Crystal & Symmetry & System & Functional & Remark & Result & measured \\
\hline
SrLa$_{2}$S$_{2}$F$_{4}$ & I4/mmm & +1% biaxial strain in the (001) plane & evGW@r²SCAN & - & computed band gap E$_{g}$ 4.53 eV & - \\
NaCuSe & P63/mmc & - & DFT-r2SCAN & - & volume per atom 19.8 Å3/atom & NaCuSe (P4/nmm): volume = 19.11 Å³/atom (diffraction) \\
ordered Cd$_{0.5}$Hg$_{0.5}$S & Pmc2$_{1}$ & on the lattice of MgHgS2 & r²SCANh & - & computed band gap E$_{g}$ 1.38 eV & - \\
InAl$_{2}$P$_{2}$Sb & I$\bar{4}$m2 & - & DFT-PBEsol & doubtful & one-third of the trace of the high-frequency dielectric tensor 10.68; lattice thermal conductivity at 300 K, averaged over x, y and z 23.75 W/m-K; κ$_{ph}$(300 K) perpendicular to the c axis 27.67 W/m-K; mean κ$_{lat}$ of the monoisotopic crystal at T = 300 K 24.00 W/m-K; mean long-wavelength refractive index 3.268 & - \\
TiMo$_{2}$Co & Imm2 & - & PBEsol+DMFT & - & computed band gap E$_{g}$ 0.00 eV & - \\
BaAgIn$_{2}$Ge & Imm2 & - & DFT-HSE06 & - & near-Fermi-level density of states (DOS, window half-width ≈ 0.2 eV) 0.217 states/eV per atom & - \\
SrSnO$_{3}$ & C2/m & - & DFT-HSE06 & - & computed band gap E$_{g}$ 3.93 eV & SrSnO3 (perovskite, Pnma): optical gap = 4.06 eV \\
Sn$_{4}$TiS$_{4}$Se$_{6}$ & P3m1 & +1.5% biaxial strain in the (0001) plane & r²SCAN+D3(BJ) & - & lowest Γ-point phonon frequency excluding acoustic modes (imaginary reported as negative) 13.27 cm⁻¹ & - \\
SrCO3 & R3m & +2% uniaxial strain along [1-100] & PBEsol+D3(BJ) & without LO-TO splitting & top zone-centre optical mode 1441 cm⁻¹ & unstrained SrCO3 (Pnma): highest zone-centre phonon = 1546 cm⁻¹ (298 K, Raman spectroscopy) \\
C49 ZrSi$_{2}$ & - & -1.5% uniaxial strain along [100] & DFT-HSE06 & - & computed band gap E$_{g}$ 0.00 eV & unstrained ZrSi2 (Cmcm): band gap = 0 eV (metallic, no gap) \\
CuZn$_{2}$Al & I$\bar{4}$m2 & - & DFT-r2SCAN & - & 300 K lattice-scattering resistivity in the basal plane 5.788 uOhm cm; 300 K lattice-scattering resistivity along c 6.471 uOhm cm; e-ph coupling constant 0.404; electronic mean free path at T = 300 K 13.15 nm & - \\
Ge$_{5}$Si & P3m1 & +1.6% uniaxial strain along [0001], other dimensions held & r²SCAN0 & doubtful: the run may have ended in a false, metastable or unconverged electronic or spin state & computed band gap E$_{g}$ 1.66 eV & - \\
BaMg$_{2}$InGa & Fmm2 & - & MS0 & - & volume per atom 27.8 Å3/atom & - \\
LiNaMoO$_{4}$ & I$\bar{4}$ & - & DFT (LDA) & - & computed minimum direct energy gap 4.640 eV & - \\
cubic TiAl$_{3}$ & - & - & DFT-r2SCAN & - & volume per atom 15.5 Å3/atom & - \\
ordered Mg$_{0.75}$Hg$_{0.25}$Te & Cmmm & - & SevenNet-l3i5 (machine-learned potential) & without LO-TO splitting & top zone-centre optical mode 206 cm⁻¹ & - \\
ordered Mg$_{0.5}$Hg$_{0.5}$S & R3m & - & DFT-PBEsol & doubtful & static dielectric constant ε$_{0}$ 12.5 & - \\
Ti6Zn2As & P-62m & - & PET-OMAD-S (machine-learned potential) & without LO-TO splitting & top zone-centre optical mode 304 cm⁻¹ & - \\
CdSn & Pm$\bar{3}$m & - & DFT-PBEsol & doubtful & average Fermi velocity 12.53 10⁵ m/s & - \\
ordered KLiSe$_{0.5}$Te$_{0.5}$ & P4mm & +2.4% uniaxial strain along [110] & DFT-r2SCAN & - & average Poisson strain -0.501 % & - \\
ordered Sn$_{1.5}$Si$_{1.5}$Pb & P3m1 & +1% biaxial strain in the (10-10) plane & DFT-r2SCAN & - & strain energy 2.063 meV per atom; half-trace of the in-plane stress tensor (compression negative) 1.063 GPa & - \\
Lu$_{3}$Zr$_{2}$N$_{4}$ & P$\bar{3}$m1 & - & DFT-r2SCAN & - & E$_{f}$ -1.78 eV/atom & - \\
PtAg$_{3}$ & Pm$\bar{3}$m & -1% biaxial strain in the (111) plane & DFT-r2SCAN & - & near-Fermi-level density of states (DOS, window half-width ≈ 0.2 eV) 0.283 states/eV per atom; average Fermi velocity 9.834 10⁵ m/s; strain energy 2.434 meV per atom; half-trace of the in-plane stress tensor (compression negative) -2.393 GPa & - \\
Ca2BN2Br & R-3m & - & DFT-PBEsol & without LO-TO splitting & top zone-centre optical mode 1752 cm⁻¹ & - \\